First-principles data

crystal & space group & system & theory & remark & calculated VBM–CBM gap [eV] & measured \\
\hline
Hf3ZrO8 & P-42m, no. 111 & biaxial ε∥ = -1%, (001) plane & HSE06@PBE & - & 6.43 & - \\
Ge-I & - & - & DFT-HSE06 & - & 0.27 & - \\
PdNi2 & C2/c & -1.6% biaxial strain in the (010) plane & PW91 & - & 0.00 & - \\
Hf5TaCN5 & P3m1 & at 8 GPa & DFT-r2SCAN & - & 0.00 & - \\
Pb2SnTiO6 & P4/mmm, no. 123 & - & PBE0 & - & 3.77 & - \\
TiRuIrAl & P4mm, no. 99 & -1% uniaxial deformation along [110] & DFT-HSE06 & - & 0.00 & - \\
PbCaSn2O6 & P4/mmm, no. 123 & - & HSE06@PBE & - & 3.39 & - \\
LaNi3Pb2 & P6/mmm, no. 191 & P = 4.5 GPa & DFT-r2SCAN & - & 0.00 & - \\
TiNiSi2 & P4/mmm, no. 123 & biaxial ε∥ = -1%, (001) plane & DFT-PBE & - & 0.00 & - \\
InGaPAs & Pm, no. 6 & +2.4% biaxial (100) strain at constant perpendicular cell length & HSE06@PBE & - & 0.87 & - \\
zinc-blende GaP & F-43m, no. 216 & - & GW (G0W0@PBE) & - & 2.08 & band gap 2.26 eV (approximate) \\
LiGaO2 & P4/mmm, no. 123 & - & DFT-PBEsol & - & 1.12 & LiGaO2 (Pna21): band gap 5.6 eV (powder, optical band gap) \\
Ag2CuBr3 & P-3m1, no. 164 & - & AM05 & doubtful: the gap is so narrow that the bands may be crossed or inverted & 0.07 & - \\
MnFe2CoNi8 & Pmm2, no. 25 & +2.4% uniaxial deformation along [010] & DFT (LDA) & - & 0.00 & - \\
MoSe2 & - & free-standing 2D crystal & rev-vdW-DF2 & - & 1.47 & - \\
SnSiO4 & P21/c & - & DFT (LDA) & - & 2.07 & - \\
Mg5Zn2O7 & Immm, no. 71 & - & vdW-DF-cx & - & 2.56 & - \\
Na2Te3 & Cmce, no. 64 & - & r²SCANh & - & 1.03 & - \\
wurtzite MgTe & - & - & PBE0@PBE & - & 3.82 & band gap 3.49 eV (β, wurtzite, direct) \\
In5NP3As & Imm2, no. 44 & - & PBE0 & - & 1.10 & - \\
ZrSnTe4 & P-3m1, no. 164 & biaxial ε∥ = +1%, (0001) plane & vdW-DF-cx & - & 0.00 & - \\
CdSiO3 & C2/m, no. 12 & biaxial ε∥ = -1.5%, (100) plane & DFT-PBEsol & - & 2.06 & unstrained CdSiO3 (P21/c): band gap 5.1 eV (powder, 10 K, synchrotron UV-VUV luminescence excitation edge) \\
AlB2As3 & P3m1, no. 156 & biaxial ε∥ = +1.6%, (0001) plane & DFT (LDA) & - & 0.00 & - \\
α-CsSnI3 & - & +2% uniaxial deformation along [001] & DFT-HSE06 & - & 0.82 & - \\
cubic perovskite LaAlO3 & - & - & GW (G0W0@PBE) & - & 4.59 & LaAlO3 (R-3c): band gap 5.6 eV (single crystal, optical measurement) \\
Ca5As3H & P63/mcm, no. 193 & - & B3LYP & - & 1.55 & - \\
Ge3P4 & P31c & - & PBEsol0 & - & 1.39 & - \\
Si3GeO8 & Pmmm & - & mBJ & - & 5.74 & - \\
Sn4GeSi3 & Pmm2 & - & PW91 & - & 0.00 & - \\
Fe2Pt2PdNi & Cm, no. 8 & - & DFT-PBEsol & - & 0.00 & - \\
Mg2CdPbO4 & P4mm & - & DFT-r2SCAN & - & 0.53 & - \\
InGaO3 & R32, no. 155 & biaxial ε∥ = +1%, (0001) plane & DFT-PBEsol & - & 1.48 & unstrained InGaO3 (β-Ga2O3 type, C2/m): band gap 3.3 eV (approximate) \\